Nb5Ir4Pd (space group P4/mmm), (101) surface, 11.2 Å film / DFT (PBEsol) / γ_surf 2.91 J/m2
yttrium iron telluride (Y6FeTe2) (space group P-62m) / r²SCAN+rVV10 / N(E) within ~0.4 eV of E_F 0.831 states/eV per atom / spin polarization near the Fermi level 5.69 % / maximum site-projected spin moment 2.621 Bohr magnetons
strontium lanthanum titanium oxide (SrLaTi2O6) (space group Pmn21), neutral Sr-on-La antisite defect (Sr_La), 40-atom cell, from the pure elements / OFR2 (remark: doubtful: it includes the strain energy of another functional's geometry) / energy of formation 0.37 eV
B2PSb(11-20) slab (space group R3m), 5.2 Å film / PET-OMat-S+D3(BJ) (machine-learned potential) / γ_surf 1.48 J/m2
Mg6SiO8 (space group Fm-3m), Sb replacing Mg (Sb_Mg), 1 in 12 / PBEsol+D3 (remark: doubtful: it includes the strain energy of another functional's geometry) / ΔE_sub 8.40 eV
Zn2SiO4 (space group I-42d) / HSE06 hybrid DFT / a-axis lattice constant 7.039 Å / unit cell dimension c 6.474 Å / mass per unit volume 4.614 g/cc / mean NN distance 1.732 Å / average distance between Si and its 4 nearest neighbours 1.636 Å [experiment: a = 7.007, c = 6.464 Å (diffraction structure refinement); Zn2SiO4 (willemite, R-3): density = 4 g/cm³ (specific gravity of mineral)]
ordered Ba0.25Sr0.75Po (space group Pm-3m) / HSE06 hybrid DFT / formation enthalpy -1.73 eV/atom
Cd3Zn2SeTe4(11-20) slab (space group R3m), 4.4 Å film / DFT (PBEsol) / electron affinity χ 3.39 eV
niobium gold selenide (NbAuSe2) (space group P63/mmc) / DFT (PBEsol) / computed band gap 0.00 eV
Li2TlAsS4(100) slab (space group I-42m), 16.5 Å film / TM (remark: doubtful: it includes the strain energy of another functional's geometry) / γ_surf 0.34 J/m2
NpSeO5 (space group P21/m), sheet, 2 layers / rVV10 / electron affinity χ 5.57 eV
niobium vanadium carbide (NbV2C) (space group Cmcm) / DFT (PBEsol) / K_0 262 GPa
cadmium mercury sulfide (CdHg2S3) (space group Cm), neutral Hg-on-S antisite defect (Hg_S) (next to 1 Cd and 3 Hg), 30-atom cell, from the pure elements / r2SCAN meta-GGA (remark: doubtful: it includes the strain energy of another functional's geometry) / energy of formation 2.89 eV
rubidium sodium mercury bromide (RbNaHg2Br6) (space group R-3) / DFT (PBEsol) (remark: doubtful) / hole conductivity effective mass (directional harmonic mean) 1.603 mₑ
A15 Fe(001) slab (space group Pm-3n), 9.4 Å film / DFT (PBEsol) / N(E) within ~0.2 eV of E_F 1.134 states/eV per atom / spin polarization near the Fermi level 13.42 % / maximum site-projected spin moment 2.873 Bohr magnetons
intermetallic LaPd2Zn2 (space group Fmmm) / r2SCAN meta-GGA / K_0 97 GPa
Cs2PdI2Br4 (space group I4/mmm), neutral I-on-Br antisite defect (I_Br), 36-atom cell / HISS / computed largest gap near E_F 1.668 eV / computed E_LUMO − E_HOMO 1.668 eV
intermetallic Ba2Ca3Ag2(110) slab (space group C2/m), 12.6 Å film / r2SCAN meta-GGA / γ_surf 0.52 J/m2
ytterbium nickel silicide (YbNi2Si2) (space group I4/mmm), neutral missing Yb atom (v_Yb), 25-atom cell / HSE06 hybrid DFT / N(E) within ~0.4 eV of E_F 0.503 states/eV per atom
ZrCr2Al4 (space group I4/mmm), (101) surface, 7.9 Å film / HSE06 hybrid DFT / N(E) within ~0.2 eV of E_F 0.272 states/eV per atom
strontium rhodium fluoride (SrRhF6) (space group R-3m), neutral interstitial F (F_i), 24-atom cell, from the pure elements / DFT-LDA (remark: doubtful: it includes the strain energy of another functional's geometry) / energy of formation 0.13 eV
intermetallic PdGa3Sn(010) slab (space group P21/m), 5.8 Å film / PET-MAD-S 1.6 (machine-learned potential) / γ_surf 0.70 J/m2
In2GaNSb2(11-20) slab (space group P3m1), 6.2 Å film / r²SCAN+D3(BJ)+SOC / ionization energy 4.79 eV
titanium niobium arsenide (TiNb2As) (space group I-4) / optPBE-vdW / N(E) within ~0.4 eV of E_F 0.843 states/eV per atom
YScTa2Ir4Sb4 (space group Pm) / PET-OMAD-S (machine-learned potential) / formation enthalpy -0.72 eV/atom
aluminum sulfide (Al2S3) (space group C2/m) / LAK / computed minimum direct energy gap 2.499 eV [experiment: Al2S3 (α, P61): band gap = 4.1 eV (300 K)]
Sc2S2Se (space group Immm) / r²SCAN+SOC / m_e* 0.49 mₑ
yttrium palladium indium germanide (Y2Pd4InGe3) (space group C222), La replacing Y (La_Y), 1 in 6 / HSE06 hybrid DFT / N(E) within ~0.4 eV of E_F 0.422 states/eV per atom
rubidium aluminum sulfide (RbAlS2) (space group Ama2) / DFT (PBEsol) / m_e* 0.37 mₑ
AcZn2PN4 (space group I-42m), neutral P-on-Zn antisite defect (P_Zn), 32-atom cell / TASK / M_tot per cell 0.999 Bohr magnetons / maximum site-projected spin moment 0.275 Bohr magnetons
Sc8As4S3 (space group C2/m), In substituting for Sc (next to 3 As and 2 S), 12.5% In / DFT (PBEsol) / N(E) within ~0.4 eV of E_F 0.375 states/eV per atom
potassium lithium mercury fluoride (KLiHgF6) (space group P312), neutral interstitial K (K_i), 27-atom cell, from the pure elements / r2SCAN meta-GGA / energy of formation -5.72 eV